PET-OMAD-S+D3(BJ) (machine-learned potential) predicts that trigonal In2SeS in P3m1 (at 3 GPa) (remark: without LO-TO splitting) has a maximum zone-center phonon frequency (no LO-TO splitting) of 308 cm^-1.

DFT (PBEsol) predicts that InGaPAs in P3m1 (remark: without LO-TO splitting) has a maximum zone-center phonon frequency (no LO-TO splitting) of 317 cm^-1.

rVV10 predicts that hexagonal boron nitride in P63/mmc (remark: without LO-TO splitting) has a maximum zone-center phonon frequency (no LO-TO splitting) of 1330 cm^-1. In experiments on it, the highest zone-centre phonon is 1366 cm⁻¹ (hexagonal, AA' stacking, Raman spectroscopy).

PET-OMat-S (machine-learned potential) predicts that Sc2Ru3Pd3C2 in P-4m2 (remark: without LO-TO splitting) has a maximum zone-center phonon frequency (no LO-TO splitting) of 599 cm^-1.

PET-OMAD-S+D3(BJ) (machine-learned potential) predicts that hexagonal WMoSe4 in P-6m2 (under biaxial strain of +1.5% in the (0001) plane) (remark: without LO-TO splitting) has a maximum zone-center phonon frequency (no LO-TO splitting) of 351 cm^-1.

PW91 gives tetragonal rutile stannic oxide (ε_[100] = +1.5%, uniaxial) (remark: without LO-TO splitting) a maximum zone-center phonon frequency (no LO-TO splitting) of 717 cm^-1. Experiment gives unstrained SnO2 (rutile, P42/mnm) a highest zone-centre phonon of 779.5 cm⁻¹ (powder, 80 K, Raman spectroscopy).

vdW-DF-C09 predicts that trigonal PbGeBr6 in P312 (remark: without LO-TO splitting) has a maximum zone-center phonon frequency (no LO-TO splitting) of 220 cm^-1.

DFT (PBE) gives tetragonal Na4LiBr5 in I4/mmm (ε_[001] = -0.5%, uniaxial) (remark: without LO-TO splitting) a maximum zone-center phonon frequency (no LO-TO splitting) of 234 cm^-1.

WC predicts that tetragonal RuMg in P4/mmm (remark: without LO-TO splitting) has a maximum zone-center phonon frequency (no LO-TO splitting) of 306 cm^-1.

Stillinger-Weber (force field) predicts that CdHgTe2 in P3m1 (at 2 GPa) (remark: without LO-TO splitting) has a maximum zone-center phonon frequency (no LO-TO splitting) of 206 cm^-1.

DFT (PBE) predicts that AgMnO2 in P63/mmc (remark: without LO-TO splitting) has a maximum zone-center phonon frequency (no LO-TO splitting) of 527 cm^-1.

DFT (PBE) gives SiSn in F-43m (remark: without LO-TO splitting) a maximum zone-center phonon frequency (no LO-TO splitting) of 334 cm^-1.